revPBE+D3 predicts that zincblende CdTe has a high-frequency dielectric constant of 8.37. Experimentally, it has an electronic permittivity of 7.1 (zincblende, 300 K). HSE06 hybrid DFT gives ferroelectric LiNbO3 (at the r²SCAN equilibrium geometry) (remark: on the structure from r²SCAN) a high-frequency dielectric constant of 4.57. Measurements on it find an electronic permittivity of 4.5 (single crystal, at 1060 nm, square of refractive index at 1.06 um). HSEsol predicts that SrGa2S4 (space group Fddd, No. 70) has a high-frequency dielectric constant of 4.84. DFT-LDA predicts that Ba2ZnSi2O7 (space group C2/c) has a high-frequency dielectric constant of 3.25. BLYP gives zincblende ZnS (space group F-43m, No. 216) a high-frequency dielectric constant of 6.00. In experiments on it, the electronic permittivity is 5.1 (zinc blende). PBE+D3 predicts that malayaite (CaSnSiO5) has a high-frequency dielectric constant of 3.48. r2SCAN meta-GGA predicts that YAlO3 (space group Pnma) (on the r2SCAN+D4 structure) has a high-frequency dielectric constant of 3.84. As measured, it has an electronic permittivity of 3.677 (orthorhombic distorted perovskite (Pbnm), single crystal, along a, 300 K, spectroscopic ellipsometry). r2SCAN with independent particles and HSE06's gap gives beta-PbF2 (at the r²SCAN equilibrium geometry) a high-frequency dielectric constant of 3.25. In experiments on it, the electronic permittivity is 2.9 (fluorite, approximate value). DFT (PBEsol) predicts that rocksalt RbBr has a high-frequency dielectric constant of 2.59. Measurements on it find an electronic permittivity of 2.33 (rock-salt, square of optical refractive index). PBE0 predicts that beryl (Be3Al2Si6O18) has a high-frequency dielectric constant of 2.39. PBE+D3 gives chalcopyrite ZnGeP2 (space group I-42d, No. 122) a high-frequency dielectric constant of 11.9. In experiments on it, the electronic permittivity is 10.07 (chalcopyrite). r2SCAN0 gives cubic AlSb a high-frequency dielectric constant of 9.19. When AlSb (F-43m) is measured, the electronic permittivity is 10.2 (cubic). DFT-LDA gives C (space group Fd-3m, No. 227) a high-frequency dielectric constant of 5.77. Experimentally, it has an electronic permittivity of 5.5 (diamond, table mostly at 300 K). r2SCAN meta-GGA gives Li2SO4·H2O (space group P21, No. 4) (based on the r²SCAN-rVV10 crystal structure) a high-frequency dielectric constant of 2.23. r2SCAN meta-GGA predicts that zircon-type YVO4 (based on the r²SCAN-rVV10 crystal structure) has a high-frequency dielectric constant of 3.98. HSEsol predicts that ZrSiO4 (space group I41/amd, No. 141) has a high-frequency dielectric constant of 3.70. When ZrSiO4 (I41/amd) is measured, the electronic permittivity is 3.84 (zircon, at optical frequencies, approximate).